DFT results

## trigonal Li2V2Se3S in P3m1, #156, using the Li2Nb2Se3S cell parameters
GGA-PBEsol results
elastic stiffness coefficient c44: 34.19 GPa
ν_VRH: 0.190
polycrystalline P-wave velocity: 4.835 km s⁻¹
isotropic aggregate V_S: 2.990 km s⁻¹
elastic Debye temperature θ_D: 380.9 K

## monoclinic InFeGaF6 in C2, #5, 90° spin-spiral state
WC results
highest spin moment of any atom: 3.634 μ_B
energy relative to the FM-initialized state: 0.618 meV per Fe atom

## orthorhombic V2WO8 in Cmm2, #35
GGA-PBEsol results
V/N: 12.7 Å3/atom

## Cd5CrNi2O8 in P4/mmm, on the lattice of Mg5CrNi2O8
PBEsol+DMFT results
maximum PM-phase persistent d-shell moment: 3.834 μ_B
largest instantaneous d-shell magnetic moment: 3.903 μ_B

## hexagonal MgYAu2 in P63/mmc, #194
r²SCAN results
a-axis lattice constant: 4.635 angstrom
c: 9.052 angstrom
ρ_calc: 10.00 g/cm³
average nearest-neighbor distance ⟨d_NN⟩: 2.848 angstrom
minimum nearest-neighbour distance for Au: 2.785 angstrom

## tetragonal Bi2MnAlO6 in P4/mmm, #123
r²SCAN results
R(589 nm): 21.31 %
n at 589 nm: 2.714
absorption index k at 589 nm: 0.039
n at 193 nm: 2.031
absorption index k at 193 nm: 2.066

## monoclinic Cu2SiSe3 in Cc, #9, (100) in-plane biaxial strain of +1.5%
HSE results
calculated minimum direct band gap: 1.322 eV
50th-percentile optical transition energy: 4.769 eV

## tetragonal Ca3Mo2O7 in I4/mmm, #139, using the Ca3Mn2O7 cell parameters
r²SCAN results
average nearest-neighbor distance ⟨d_NN⟩: 1.990 angstrom
average distance from the Mo site to its 6 nearest neighbors: 1.891 angstrom

## tetragonal MgAg2SnSe4 in I-42m, #121
HSE results
calculated minimum direct band gap: 1.083 eV

## monoclinic MoSn2S2Se4 in C2/m, #12
HSE results
calculated band gap: 0.00 eV

## Tl2ZnSnSe4 in I-42m
AM05 results
formation enthalpy: -0.46 eV/atom

## triclinic Ga2Sb2Te5Se in P1, #1, using the Ga2Al2Te5Se cell parameters
AM05 results
calculated band gap: 0.27 eV

## orthorhombic La2BiSbO4Te2 in Amm2, #38
MS-PBEl results
formation enthalpy: -1.88 eV/atom

## calcite-type ferric borate
TPSS results
directionally averaged hole effective mass (harmonic mean): 0.929 m_e
highest spin moment of any atom: 3.926 μ_B
experimental value: ordered moment 4.7 μB (for Fe, at 77 K)

## La2PdZnAs2O2 in P-4m2
r²SCAN results
a-axis lattice constant: 4.103 angstrom
c: 8.925 angstrom
ρ_calc: 6.980 g/cm³
average nearest-neighbor distance ⟨d_NN⟩: 2.461 angstrom

## Mg2In2S3Te2 in P-3m1
HSE06+D3 results
calculated band gap: 2.01 eV

## monoclinic Ti4MoSe8 in C2/m, #12
HSE results
calculated band gap: 0.00 eV

## trigonal V6O in P-31m, #162
r²SCAN results
formation enthalpy: -0.49 eV/atom

## Sn2AlTaO6 in R-3
r²SCAN+rVV10 results
electron effective mass m*: 1.09 m_e

## CdMg7S6Se2 in P3m1, +3% biaxial strain in the (0001) plane
SevenNet-0 (machine-learned potential) results
total energy per atom referenced to zero strain: 12.38 meV per atom
mean in-plane stress (negative in compression): 2.614 GPa

## CsAcSe2 in P63/mmc, on the lattice of CsAcTe2
r²SCAN results
G_VRH: 9.61 GPa
VRH-averaged elastic modulus E: 22.69 GPa
elastic stiffness coefficient c11: 36.28 GPa
elastic stiffness coefficient c12: 6.33 GPa
elastic stiffness coefficient c13: -0.01 GPa

## cubic tin(II) selenide in Pm-3m, #221
HSE12 results
N(E) within ~0.2 eV of E_F: 0.337 states/eV per atom

## SrYFe2O5 in P4/mmm
HSE results
elastic stiffness coefficient c13: 68.90 GPa
elastic stiffness coefficient c33: 192.9 GPa
elastic stiffness coefficient c44: 51.77 GPa
highest spin moment of any atom: 3.925 μ_B
ν_VRH: 0.289
polycrystalline P-wave velocity: 6.697 km s⁻¹

## Sc3Y2Ga2N7 in R3m
GGA-PBEsol results
calculated band gap: 0.34 eV

## monoclinic Mo5Ni2 in C2/m, #12, pressurized to 3 GPa
r²SCAN+rVV10 results
N(E) within ~0.2 eV of E_F: 0.772 states/eV per atom

## orthorhombic Ag2CdSiSe4 in Pmn21, #31
GGA-PBEsol results
formation enthalpy: -0.33 eV/atom

## tetragonal InSbSe2 in P4/mmm, #123
GAM results
formation enthalpy: -0.07 eV/atom

## tetragonal yttrium niobate in I41/amd, #141
MGGAC results
electron effective mass m*: 1.06 m_e

## rhombohedral GaIn4AsSb4 in R3m, #160, uniaxial strain ∥ [0001]: +1%
OFR2 results
calculated band gap: 0.00 eV

## cubic CoCu in Pm-3m, #221
RPA@PBEsol results
remark: doubtful: it includes the strain energy of another functional's geometry
formation enthalpy: 0.25 eV/atom

## Cs2Sr2PAs in P4mm
LDA results
calculated band gap: 0.86 eV

## monoclinic Ba2YInAg2S2Se4 in C2/m, #12, uniaxial strain ∥ [100]: +1.5%
r²SCAN0 results
calculated minimum direct band gap: 2.322 eV